Simulation summary

BaAl2Se2S2 (Cccm, orthorhombic) / r²SCAN+rVV10 / volume 27.0 Å³/atom
Ti3Nb2B6 (Cmmm) / r2SCAN / ratio of the second-greatest to the greatest of the three principal plasma energies 0.70 / share of sunlight that a flat surface absorbs 47 % / transmittance of daylight through a film 10 nm thick 24 % / plasmonic quality −ε1/ε2 at 633 nm 0.00 / reflectance at 633 nm 48 % / contrast of the reflectance between polarisations at 633 nm 4 points
MgZn2Se3 (Cc, monoclinic) / HSEsol / electronic permittivity 5.46 / lowest optical vibration at Γ 55 cm⁻¹ / highest vibration at Γ, with the longitudinal shift 320 cm⁻¹
Nb2NiSi2 (Immm) / r2SCAN / shear modulus 136 GPa / Young's modulus 337 GPa
YNi4P2 (P4_2/mnm, tetragonal) / r2SCAN / density 7.19 g/cm³ / energy above competing phases 9 meV/atom / cohesive energy 5.07 eV/atom / states at Fermi level 0.72 per eV per atom
As2Te3 (arsenic tritelluride) (P2_1/c, monoclinic) / r²SCAN+rVV10 / calculated band gap 0.75 eV; vs experiment: band gap 1.0 eV
ordered ZnSe0.8S0.2 (R3m, rhombohedral) / r²SCAN+rVV10 / density 5.14 g/cm³ / energy above competing phases 8 meV/atom / cohesive energy 3.08 eV/atom
K2Sn2S5 (C2/c, monoclinic) / r²SCAN+rVV10 with the gap of HSE06, with independent particles / film's extinction coefficient k at 193 nm 1.61 / film's refractive index n at 193 nm 2.58
CsAuTe (Pmma), carriers: electrons / full matrix elements in PBEsol, on HSE06's bands / electron mobility from full matrix elements 90 cm²/(V s)
PN2H (phospham) (P2_12_12_1, orthorhombic) / r²SCAN+rVV10 / density 2.64 g/cm³ / energy above competing phases -62 meV/atom / cohesive energy 4.38 eV/atom
InTe (indium monotelluride) (P6_3/mmc, hexagonal) / optB86b-vdW / volume 36.1 Å³/atom; vs experiment: InTe (Fm-3m): volume 29.22 Å³/atom (diffraction)
NaGaO2 (sodium gallate) (Pna2_1, orthorhombic) / G0W0 from r²SCAN / calculated excess of the least direct gap over the band gap by G0W0, before the exciton 0.00 eV